First-principles data

Formula & Space group & System & Functional & Remark & Result & observed \\
\hline
Al$_{5}$Ni$_{4}$Co & P3m1 & biaxially strained by -2.4% in the (0001) plane & MACE-MPA-0 (machine-learned potential) & - & energy relative to the unstrained cell 11.72 meV/atom; mean in-plane stress, positive in tension -6.428 GPa & - \\
Ru$_{3}$MoTi$_{4}$ & P4/mmm & - & PET-OMat-S (machine-learned potential) & without LO-TO splitting & top optical phonon 351 cm⁻¹ & - \\
GaInO$_{3}$ & P6$_{1}$ & ε_[0001] = -2%, uniaxial & PET-MAD-S 1.6 (machine-learned potential) & - & energy relative to the unstrained cell 1.561 meV/atom; uniaxial stress, positive in tension -1.528 GPa & - \\
C$_{4}$H$_{6}$O$_{2}$ & Fdd2 & external pressure of 4 GPa & HSE06+BSE & - & binding energy of the lowest direct exciton 2.127 eV; refractive index at 589 nm with excitons 1.700 & - \\
Co7Ge & Fm-3m & - & PBEsol+DMFT & - & largest lasting moment of a d shell in the paramagnet 0.839 μB; largest instantaneous moment of a d shell 1.657 μB; mass enhancement of the quasiparticles 2.135 & - \\
HgPbSe$_{2}$ & I-42d & - & PET-MAD-S 1.6 (machine-learned potential) & without LO-TO splitting & top optical phonon 161 cm⁻¹ & - \\
C$_{3}$H$_{3}$N$_{7}$S$_{3}$ & P-1 & external pressure of 4.5 GPa & rVV10 & doubtful: the gap is so narrow that the bands may be inverted & hole mass (harmonic mean over directions) 1.783 m_e & - \\
Pt2Ga & P63/mmc & - & DFT-r2SCAN & - & volume 15.0 Å³ per atom & Pt2Ga (Pmma): volume 14.74 Å³/atom (diffraction) \\